Computed values

In the lab, BaIn2O4 (P21/c) shows a volume of 14.68 Å³/atom (diffraction). r2SCAN gives monoclinic BaIn2O4 (P21/c, #14) a volume per atom of 15 Å^3/atom.